- Ga<sub>2</sub>PSb (space group P-4m2): PBEsol atomic volume 24.1 Å3/atom
- CsCl-type lithium bromide: SevenNet-0+D3(BJ) (machine-learned potential) atomic volume 20.2 Å3/atom [experiment: LiBr (Fm-3m): volume = 20.81 Å³/atom (diffraction)]
- MgIn<sub>2</sub>SiO<sub>6</sub> (space group P-6m2): PBE+D3(BJ) atomic volume 11.5 Å3/atom
- manganese aluminate spinel, -2.4% biaxial strain in the (001) plane: PBEsol atomic volume 9.6 Å3/atom
- TlNiZrF<sub>7</sub> (space group Cmcm): PBE+U atomic volume 15.1 Å3/atom
- BiCuSeO (space group P4/nmm), -2% biaxial strain in the (110) plane: vdW-DF atomic volume 18.6 Å3/atom
- scandium aluminate (space group R3c), +1.5% biaxial strain in the (0001) plane: rigid-ion Morse (force field) atomic volume 10.2 Å3/atom [experiment: unstrained ScAlO3 (Pnma): volume = 9.30 Å³/atom (293 K, diffraction)]
- CuNbO<sub>3</sub> (space group R-3c): SevenNet-l3i5 (machine-learned potential) atomic volume 11.4 Å3/atom [experiment: CuNbO3 (C2/m): volume = 13.54 Å³/atom (diffraction)]
- NaPSe2 (space group C2/m): r2SCAN atomic volume 26.5 Å3/atom
- LaGaSe<sub>3</sub> (space group Imma): PBE atomic volume 25.8 Å3/atom
- GeSi<sub>2</sub> (space group Cm), at 6 GPa: PBE atomic volume 20.2 Å3/atom
- CdI2-type hafnium diselenide: r2SCAN+rVV10 atomic volume 25.2 Å3/atom
- Ni<sub>3</sub>Cu<sub>3</sub>Sn<sub>2</sub> (space group Pmm2), +2.4% biaxial strain in the (001) plane: PET-OMat-S (machine-learned potential) atomic volume 13.8 Å3/atom
- cobalt fluoride (space group P4<sub>2</sub>/mnm): PBEsol atomic volume 11.3 Å3/atom [experiment: volume = 11.68 Å³/atom (293 K, diffraction)]
- PdBi (space group P6<sub>3</sub>/mmc): r2SCAN atomic volume 22.7 Å3/atom [experiment: volume = 22.04 Å³/atom (diffraction)]
- Zr<sub>3</sub>S<sub>4</sub> (space group Cmmm), +1.5% biaxial strain in the (100) plane: PBE atomic volume 20.0 Å3/atom